Computed values

[rev-vdW-DF2] ordered Hf0.5Ti0.5Br1.5Cl1.5 [P-31m], 2 + 2 superlattice (remark: doubtful): cell volume per atom = 27 Å³ per atom
[SevenNet-l3i5 (machine-learned potential)] ordered KSnAs0.5Sb0.25P0.25 [Cm]: cell volume per atom = 34 Å³ per atom
[r²SCAN+rVV10] ordered TiNiSi0.5Ge0.5 [P2_1/m], 2 + 2 superlattice: cell volume per atom = 13 Å³ per atom
[r²SCAN] Sc2Ni8ZnAu [P-4m2], 2 + 2 superlattice: cell volume per atom = 13 Å³ per atom
[DFT-LDA] Pb3NBi [P6_3/mmc]: cell volume per atom = 25 Å³ per atom
[GGA-PBEsol] Cr3N [P6_322]: cell volume per atom = 10 Å³ per atom
[GGA-PBEsol] full-Heusler Fe2TiGe: cell volume per atom = 12 Å³ per atom
[MACE-MPA-0 (machine-learned potential)] Nb2Mo4Co3Ru3 [Pmm2], 2 + 2 superlattice: cell volume per atom = 14 Å³ per atom
[HSE] Cs2BiSbTe4 [Pm], 1 + 1 superlattice: cell volume per atom = 40 Å³ per atom
[r²SCAN] ordered In0.5Ga0.5As0.5Sb0.5 [P222_1]: cell volume per atom = 29 Å³ per atom
[SevenNet-l3i5 (machine-learned potential)] ordered GaSb0.5As0.5 [P3m1], 3 + 3 superlattice: cell volume per atom = 27 Å³ per atom
[MACE-MPA-0 (machine-learned potential)] ordered MgSi0.5Ge0.5O3 [Amm2], 2 + 2 superlattice: cell volume per atom = 9 Å³ per atom
[DFT-LDA] zinc blende mercury sulfide: cell volume per atom = 25 Å³ per atom; vs experiment: volume 25.05 Å³/atom (diffraction)
[PET-OMAD-S (machine-learned potential)] ordered Mg0.25Cd0.25Zn0.25Hg0.25Se [Pmm2], 1 + 1 superlattice: cell volume per atom = 26 Å³ per atom
[r²SCAN] Mg2Zn2Cd2S4TeSe [Cm], 2 + 2 superlattice: cell volume per atom = 25 Å³ per atom
[GGA-PBEsol] Y4Zn2MgAl [P4/mmm], 2 + 2 superlattice: cell volume per atom = 23 Å³ per atom
[r²SCAN] ordered Mo3Mg0.5Cd0.5 [P-4m2], 2 + 2 superlattice: cell volume per atom = 16 Å³ per atom
[PET-MAD-S 1.6 (machine-learned potential)] Hf2Au2InGa [R3m], 1 + 1 superlattice: cell volume per atom = 21 Å³ per atom
[EAM (force field)] CoCu2Ni2 [I4mm]: cell volume per atom = 11 Å³ per atom
[r²SCAN+rVV10] AlGaS2Te [Imm2], 1 + 1 superlattice: cell volume per atom = 25 Å³ per atom
[MACE-MPA-0 (machine-learned potential)] Hf2B [R-3m]: cell volume per atom = 16 Å³ per atom
[GGA-PBEsol] Zr4C3S [Cmmm]: cell volume per atom = 14 Å³ per atom
[GGA-PBEsol] K2CAs2 [C2/m]: cell volume per atom = 30 Å³ per atom
[PET-OMat-S (machine-learned potential)] rutile tin dioxide [P4_2/mnm]: cell volume per atom = 13 Å³ per atom; vs experiment: volume 11.92 Å³/atom (diffraction)